DFT results

GFN1-xTB (tight binding) gives Ga₂Al₂PAs₃ [No. 42] a volume of 22.5 Å^3/atom.
rVV10 predicts that SnGe3O6 [R3] has a volume of 14.7 Å^3/atom.
MACE-MPA-0 (machine-learned potential) gives Sr2LaFeO6 [Fm-3m] (remark: not the ground state) a volume of 14.5 Å^3/atom.
PET-MAD-S 1.6+D3(BJ) (machine-learned potential) gives Zn₂TaN₃ [No. 36] a volume of 12.4 Å^3/atom.
DFT-HSE06 gives TlSe-type InGaTe₂ a volume of 30.7 Å^3/atom.
DFT-r2SCAN gives Tl₂BiOF₅ [No. 107] a volume of 19.3 Å^3/atom.
HSEsol predicts that CuAgO [Cmcm] has a volume of 13.6 Å^3/atom.
MS2 predicts that wurtzite AlAs [No. 186] (under an applied pressure of 4 GPa) has a volume of 21.9 Å^3/atom. Experimentally, AlAs (F-43m) at ambient pressure has a volume of 22.67 Å³/atom (diffraction).